{"formula": "high quartz (SiO2)", "xc": "PBEsol", "unit cell dimension a [Å]": 5.107, "c-axis lattice parameter [Å]": 5.588, "density ρ [g cm⁻³]": 2.372, "⟨dNN⟩ [Å]": 1.625, "measured": "a = 5.01, c = 5.446 Å (β-quartz), density = 2.52 g/cm³ (high-temperature quartz, high-temperature form)"}
{"formula": "Sn4S7Se", "sg": "Cm, No. 8", "case": "+1% uniaxial deformation along [001]", "xc": "PBE+D3(BJ)", "unit cell dimension a [Å]": 13.30, "b lattice parameter [Å]": 3.682, "c-axis lattice parameter [Å]": 12.90, "density ρ [g cm⁻³]": 4.676, "⟨dNN⟩ [Å]": 2.594, "minimum distance from Se to its nearest neighbors [Å]": 2.694}
{"formula": "CuIn4GaS8", "sg": "F-43m, No. 216", "case": "(111) biaxial strain, ε = -1%", "xc": "PBE", "unit cell dimension a [Å]": 10.65, "density ρ [g cm⁻³]": 4.664, "⟨dNN⟩ [Å]": 2.420, "minimum distance from Cu to its nearest neighbors [Å]": 2.327, "maximum first-shell bond length around copper [Å]": 2.338, "relative change in the (111) interplanar spacing [%]": 0.727}
{"formula": "MgZnSSe", "sg": "P3m1, No. 156", "case": "+0.8% uniaxial deformation along [0001]", "xc": "PBEsol", "unit cell dimension a [Å]": 3.973, "c-axis lattice parameter [Å]": 13.21, "density ρ [g cm⁻³]": 3.692, "⟨dNN⟩ [Å]": 2.402, "minimum distance from Se to its nearest neighbors [Å]": 2.448, "maximum first-shell bond length around selenium [Å]": 2.587}
{"formula": "Mg2CdZnO4", "sg": "C2/m, No. 12", "case": "(100) biaxial strain, ε = -2%", "xc": "PBEsol", "unit cell dimension a [Å]": 10.89, "b lattice parameter [Å]": 6.081, "c-axis lattice parameter [Å]": 7.423, "density ρ [g cm⁻³]": 5.883, "⟨dNN⟩ [Å]": 2.127, "minimum distance from Mg to its nearest neighbors [Å]": 2.135}
{"formula": "Ba2SrTi3O9", "sg": "Cmmm", "case": "at 10 GPa", "xc": "PBEsol", "unit cell dimension a [Å]": 5.500, "b lattice parameter [Å]": 16.48, "c-axis lattice parameter [Å]": 3.885, "density ρ [g cm⁻³]": 6.130, "⟨dNN⟩ [Å]": 2.097, "minimum distance from Ti to its nearest neighbors [Å]": 1.930}
{"formula": "Ta2Nb3N5", "sg": "Cm, No. 8", "case": "(001) biaxial strain, ε = -1%", "xc": "PBE", "unit cell dimension a [Å]": 12.52, "b lattice parameter [Å]": 2.928, "c-axis lattice parameter [Å]": 5.915, "density ρ [g cm⁻³]": 10.94, "⟨dNN⟩ [Å]": 2.213, "minimum distance from Nb to its nearest neighbors [Å]": 2.216}
{"formula": "Sn3Si7", "sg": "R3m, No. 160", "case": "(0001) biaxial strain, ε = -1.6%", "xc": "r2SCAN", "unit cell dimension a [Å]": 4.023, "c-axis lattice parameter [Å]": 50.63, "density ρ [g cm⁻³]": 3.879, "⟨dNN⟩ [Å]": 2.433, "minimum distance from Sn to its nearest neighbors [Å]": 2.522, "maximum first-shell bond length around tin [Å]": 2.606}
{"formula": "Sc4InN5", "sg": "R-3m, No. 166", "xc": "PBEsol", "unit cell dimension a [Å]": 3.194, "c-axis lattice parameter [Å]": 38.80, "density ρ [g cm⁻³]": 5.300, "⟨dNN⟩ [Å]": 2.241}
{"formula": "FePtNi3", "sg": "I4mm", "case": "+2% biaxial strain in the (001) plane", "xc": "PBE", "unit cell dimension a [Å]": 2.671, "c-axis lattice parameter [Å]": 17.28, "density ρ [g cm⁻³]": 11.50, "⟨dNN⟩ [Å]": 2.527, "minimum distance from Fe to its nearest neighbors [Å]": 2.500, "maximum first-shell bond length around iron [Å]": 2.671}
{"formula": "Mg2Sn2GeO8", "sg": "C2/m, No. 12", "xc": "PBE", "unit cell dimension a [Å]": 11.85, "b lattice parameter [Å]": 3.141, "c-axis lattice parameter [Å]": 9.964, "density ρ [g cm⁻³]": 5.095, "⟨dNN⟩ [Å]": 1.982, "conventional unit-cell parameter β [deg]": 121.2}
{"formula": "SiGe", "sg": "P-6m2, No. 187", "xc": "PBE", "unit cell dimension a [Å]": 3.952, "c-axis lattice parameter [Å]": 13.06, "density ρ [g cm⁻³]": 3.787, "⟨dNN⟩ [Å]": 2.422, "minimum distance from Si to its nearest neighbors [Å]": 2.393, "maximum first-shell bond length around silicon [Å]": 2.442}
{"formula": "RhCu3", "sg": "Cmmm, No. 65", "case": "(001) biaxial strain, ε = +1.5%", "xc": "PBEsol", "unit cell dimension a [Å]": 5.285, "b lattice parameter [Å]": 7.247, "c-axis lattice parameter [Å]": 2.556, "density ρ [g cm⁻³]": 9.955, "⟨dNN⟩ [Å]": 2.556, "minimum distance from Rh to its nearest neighbors [Å]": 2.556}
{"formula": "MoW2O9", "sg": "Cmmm, No. 65", "xc": "r2SCAN", "unit cell dimension a [Å]": 7.383, "b lattice parameter [Å]": 12.78, "c-axis lattice parameter [Å]": 3.795, "density ρ [g cm⁻³]": 5.638, "⟨dNN⟩ [Å]": 1.898, "minimum distance from Mo to its nearest neighbors [Å]": 1.897}
{"formula": "Li4TaBiNb2O12", "sg": "R3", "xc": "PBEsol", "unit cell dimension a [Å]": 5.176, "c-axis lattice parameter [Å]": 27.80, "density ρ [g cm⁻³]": 6.144, "⟨dNN⟩ [Å]": 1.950, "minimum distance from Li to its nearest neighbors [Å]": 1.957, "maximum first-shell bond length around lithium [Å]": 2.253}
{"formula": "WMoN2", "sg": "Pnnm, No. 58", "case": "(001) biaxial strain, ε = +0.8%", "xc": "PBE", "unit cell dimension a [Å]": 4.989, "b lattice parameter [Å]": 5.795, "c-axis lattice parameter [Å]": 2.837, "density ρ [g cm⁻³]": 12.46, "⟨dNN⟩ [Å]": 2.192, "minimum distance from Mo to its nearest neighbors [Å]": 2.193}
{"formula": "LaFeO3", "sg": "Pnma, No. 62", "case": "(010) biaxial strain, ε = +1.5%", "xc": "PBEsol", "unit cell dimension a [Å]": 5.467, "b lattice parameter [Å]": 7.533, "c-axis lattice parameter [Å]": 5.529, "density ρ [g cm⁻³]": 7.081, "⟨dNN⟩ [Å]": 2.038, "minimum distance from Fe to its nearest neighbors [Å]": 1.915, "measured": "LaFeO3 (orthorhombic perovskite, Pnma): a = 5.563, b = 7.843, c = 5.552 Å (Pnma setting, powder XRD, on the paper's own axes); unstrained LaFeO3 (orthorhombic, Pnma): density = 6.63 g/cm³"}
{"formula": "Y6ScGaN8", "sg": "C2/m, No. 12", "case": "+1.5% uniaxial deformation along [010]", "xc": "PBEsol", "unit cell dimension a [Å]": 21.78, "b lattice parameter [Å]": 3.398, "c-axis lattice parameter [Å]": 5.835, "density ρ [g cm⁻³]": 5.875, "⟨dNN⟩ [Å]": 2.351, "minimum distance from N to its nearest neighbors [Å]": 2.281}
{"formula": "SnGeSi2O8", "sg": "P1, No. 1", "case": "+1.5% uniaxial deformation along [001]", "xc": "r2SCAN", "unit cell dimension a [Å]": 5.073, "b lattice parameter [Å]": 6.919, "c-axis lattice parameter [Å]": 7.086, "density ρ [g cm⁻³]": 2.894, "⟨dNN⟩ [Å]": 1.674, "minimum distance from O to its nearest neighbors [Å]": 1.612}
{"formula": "Mg10TlIn", "sg": "C2", "case": "-3.6% biaxial strain in the (001) plane", "xc": "r2SCAN", "unit cell dimension a [Å]": 10.44, "b lattice parameter [Å]": 5.308, "c-axis lattice parameter [Å]": 9.854, "density ρ [g cm⁻³]": 3.564, "⟨dNN⟩ [Å]": 3.048, "minimum distance from In to its nearest neighbors [Å]": 3.042}
{"formula": "CuFeTa2O7", "sg": "C2, No. 5", "xc": "PBEsol", "remark": "doubtful", "unit cell dimension a [Å]": 6.513}
{"formula": "Fe5Pt2Ni3", "sg": "P4/mmm", "xc": "PBEsol", "unit cell dimension a [Å]": 2.592, "c-axis lattice parameter [Å]": 17.74, "density ρ [g cm⁻³]": 11.78, "⟨dNN⟩ [Å]": 2.515, "minimum distance from Pt to its nearest neighbors [Å]": 2.592, "maximum first-shell bond length around platinum [Å]": 2.656}
{"formula": "Cd2STe", "sg": "R3m, No. 160", "xc": "PBEsol", "unit cell dimension a [Å]": 4.351, "c-axis lattice parameter [Å]": 21.43, "density ρ [g cm⁻³]": 5.450, "⟨dNN⟩ [Å]": 2.598}
{"formula": "SrLuCuS3", "sg": "Cmcm, No. 63", "case": "(001) biaxial strain, ε = -1.5%", "xc": "r2SCAN", "unit cell dimension a [Å]": 3.835, "b lattice parameter [Å]": 12.78, "c-axis lattice parameter [Å]": 10.09, "density ρ [g cm⁻³]": 5.669, "⟨dNN⟩ [Å]": 2.481, "minimum distance from Sr to its nearest neighbors [Å]": 2.942, "measured": "SrLuCuS3 (Cmcm): a = 3.91, b = 12.942, c = 10.019 Å (polycrystal, powder X-ray diffraction, on the paper's own axes)"}